compound; symmetry; system; method; remark; calculated band gap [eV]; experiment
SnSi2O6; C2; -; LDA; -; 3.2; -
Se2Zr; No. 164; -; HSE06; doubtful: the step to a band edge, which was taken from another method's bands, may not hold here; 0.6; band gap 1.12 eV (single crystal, optical absorption)
LaOPZn; No. 129; +0.5% biaxial strain in the (100) plane; HSE06@PBE; -; 1.5; unstrained LaOPZn (P4/nmm): band gap 1.5 eV (approximate)
Ga2Al2As3Sb; Pm; -; rSCAN; -; 1.0; -
AlC3Ta4; No. 194; -1.2% biaxial strain in the (0001) plane; PBEsol; -; 0.0; unstrained AlC3Ta4 (β, P63/mmc): band gap 0 eV (metallic, no gap)
LiNbO6Sb2; No. 99; -; GW (G0W0 from PBE); -; 1.2; -
Ca2O4Ta; No. 64; on the lattice of Ca2RuO4; PBEsol; -; 0.0; -
Mg2O6SiSn; No. 146; -; PBE; -; 3.1; -
TiSi2O6; C222; -; HSE06; -; 5.8; -
ordered AlP0.5Sb0.5; No. 160; -3% uniaxial strain along [0001]; WC; -; 0.3; -
YCrO3; Pnma; +1.2% shear strain between [100] and [001]; PBEsol; not the ground state; 1.0; -
ordered PbTe0.25Se0.75; No. 221; -2.4% uniaxial strain along [111]; PBEsol; -; 0.0; -
GaSe; -; nanosheet; PBE0@PBE; -; 3.3; -
O3Y2; No. 114; +1.6% biaxial strain in the (110) plane; HSE06@PBE; -; 4.9; unstrained O3Y2 (Ia-3): band gap 5.6 eV (approximate value)
anatase-type O2Zr; -; -; GW (G0W0 from PBE); -; 5.6; O2Zr (phase not stated): band gap 5.8 eV
Cd2SSe; -; sheet; HSE06; -; 1.0; -
AlTaO4; Pbcn; -1.6% biaxial strain in the (010) plane; PBE; -; 3.3; -
F3Nb2O2; No. 15; +3% biaxial strain in the (001) plane; PBE; -; 0.0; -
MgO2Sn; No. 74; -; HSE06@PBE; -; 2.3; -
NbSSe; P-6m2; -1.5% uniaxial strain along [0001]; GFN1-xTB (tight binding); -; 0.0; -
GaLiO8W2; No. 13; +4.5% shear strain between [001] and [010]; LDA; -; 3.0; -
HfN3Zr2; No. 63; -3% biaxial strain in the (001) plane; LAK; -; 0.0; -
NbO8Ti3; No. 10; +1% biaxial strain in the (010) plane; r²SCAN+rVV10; -; 0.0; -
In4Ga2P3As3; Cm; +3.6% shear strain between [001] and [010]; r²SCAN+D3(BJ); -; 0.6; -